{"compound": "ThH2Br2", "space_group": "P-3m1, no. 164", "method": "optB86b-vdW", "calculated band gap [eV]": 2.86}
{"compound": "Sr3Zr2O7", "space_group": "I4/mmm", "method": "HSE06 hybrid DFT", "calculated band gap [eV]": 4.76}
{"compound": "LiPO3", "space_group": "Ama2", "method": "r2SCAN+rVV10", "calculated band gap [eV]": 6.32}
{"compound": "lithium iodide", "space_group": "P63mc, no. 186", "experiment": "LiI (P63mc): optical gap = 6.12 eV (film, exciton spectrum)", "method": "DFT (PBEsol)", "calculated band gap [eV]": 4.32}
{"compound": "Ir3DyB2", "space_group": "P6/mmm, no. 191", "method": "r2SCAN meta-GGA", "remark": "4f levels left out", "calculated band gap [eV]": 0.00}
{"compound": "Zn3LuNa2Ge3", "space_group": "P3m1, no. 156", "method": "r2SCAN meta-GGA", "calculated band gap [eV]": 0.00}
{"compound": "Ta2ReOs", "space_group": "Fm-3m", "method": "DFT (PBEsol)", "calculated band gap [eV]": 0.00}
{"compound": "PbSrS2", "space_group": "I41/amd, no. 141", "method": "HSE06 hybrid DFT", "calculated band gap [eV]": 2.22}
{"compound": "BeSb2", "space_group": "P-3m1, no. 164", "method": "r2SCAN+rVV10", "calculated band gap [eV]": 0.00}
{"compound": "pyrochlore Zr2Ho2O7", "method": "GW (G₀W₀@r2SCAN)", "remark": "4f levels left out", "calculated band gap [eV]": 4.73}
{"compound": "Ca7Hg5O6Br12", "space_group": "Pm", "method": "r2SCAN+rVV10", "calculated band gap [eV]": 2.95}
{"compound": "beryllium oxide", "space_group": "F-43m, no. 216", "experiment": "BeO (wurtzite, P63mc): band gap = 10.6 eV", "method": "HSE06 hybrid DFT", "calculated band gap [eV]": 8.70}